DFT results

orthorhombic perovskite InYO3 was studied in LDA (VWN), where its calculated band gap Eg equals 2.7 eV. Experiment gives InYO3 (P63cm) a band gap of 3.8 eV (powder, diffuse reflectance edge).

Cu2HgSnSe2Te2 [Fmm2] was studied in HSE06 (remark: doubtful), where its calculated band gap Eg equals 0.2 eV.

Within LDA+SOC, ordered Ga0.5Al1.5NSb [P3m1] is found to have a calculated band gap Eg of 0.0 eV.

KNiF2Cl2 [P4/mmm] was studied in r2SCAN, where its calculated band gap Eg equals 0.0 eV.